Formula & Symmetry & System & Functional & Remark & Result & observed \\
\hline
tetradymite-type Sb$_2$SeTe$_2$ & - & atomically thin sheet, thickness of 3 layers & PBE+D3(BJ) & - & ⟨d$_{NN}$⟩ 2.978 angstrom; thickness between the outermost atoms 26.65 angstrom; average spacing between neighboring layers 9.806 angstrom & - \\
Mg1 S3 Zn2 (0 1 0) & Cm & t$_{film}$ = 17.2 Å & HSE06@PBE & - & ionization potential (IP) 6.75 eV & - \\
dhcp Al (0001) & - & t$_{film}$ = 11.6 Å & rSCAN & - & WF 4.20 eV & Al (fcc, Fm-3m): work function = 4.2 eV (photoelectric) \\
Ge5 Si3 Sn2 & Cm & Si$_{\mathrm{Sn}}^{0}$ defect (next to 4 Ge), 30-atom simulation cell & GGA-PBE & - & density of states within about 0.4 eV of the Fermi energy 0.072 states/eV per atom & - \\
Cu3 La1 Ni2 & Cmmm & - & DFT-LDA & - & density of states within about 0.4 eV of the Fermi energy 0.459 states/eV per atom; G$_H$ 57.71 GPa; Hill Young's modulus E$_H$ 152.8 GPa; maximum zone-centre phonon frequency ω$_{max}$ of the modelled cell 297.9 cm^-1; mixing enthalpy with respect to P6/mmm LaNi$_5$ and P6/mmm LaCu$_5$ -19.76 meV/atom; isotropic Poisson ratio (VRH) 0.324 & - \\
Au1 Co1 Mo1 Ti1 (1 1 0) & P4mm & t$_{film}$ = 4.5 Å & GGA-PBEsol & - & density of states within about 0.2 eV of the Fermi energy 1.289 states/eV per atom & - \\
Br2 Pb1 & P-3m1 & - & GGA-PBE & - & computed lowest direct bandgap 2.514 eV & Br2 Pb1 (Pnma): optical gap = 3.93 eV (8 K, two-photon excitation spectroscopy) \\
Hf1 S2 Se4 Zr2 & P3m1 & Bi$_{\mathrm{Se}}$ defect (site 3 of 4), 1-in-16 replacement & PBE+D3(BJ) & - & energy of substitution 2.47 eV & - \\
Ge2 Si2 V1 W1 (0 1 0) & Cmmm & t$_{film}$ = 8.0 Å & GGA-PBE & - & E$_{surf}$ 1.63 J m-2 & - \\
Ge1 Hf1 O8 Si1 Sn1 & Cm & - & GGA-PBE & - & atomic volume 12.0 Å³ per atom & - \\
N3 Nb2 (10-10) & P-3m1 & t$_{film}$ = 5.2 Å & PET-MAD-S 1.6 (machine-learned potential) & - & E$_{surf}$ 2.40 J m-2 & - \\
TiTaO4 & P21/c & - & GGA-PBE & - & density of states within about 0.4 eV of the Fermi energy 0.464 states/eV per atom; DOS spin polarization near E$_F$ 61.64 %; max. atomic spin moment m$_s$ 0.505 μB & - \\
Ba1 Cu1 Na1 O2 & C2/c & - & GGA-PBE & doubtful & m$_h$* (harmonic average over directions) 4.342 m₀ & - \\
H1 Mo1 & P4$_2$/mmc & F$_{\mathrm{H}}$ defect, x_F = 25% & GGA-PBEsol & - & density of states within about 0.4 eV of the Fermi energy 0.514 states/eV per atom & - \\
K1 Rb1 Sr6 & P-6m2 & - & r²SCAN & - & formation energy per atom 0.12 eV/atom & - \\
3R-ZnIn$_2$S$_4$ & - & In$_{\mathrm{Zn}}^{0}$ defect, 28-atom simulation cell & rev-vdW-DF2 & - & computed largest spacing between adjacent energy levels near the Fermi level 0.703 eV; computed highest occupied to lowest unoccupied eigenvalue gap 0.000 eV & undoped ZnIn2S4 (R3m): band gap = 2.86 eV (300 K, direct, allowed, optical) \\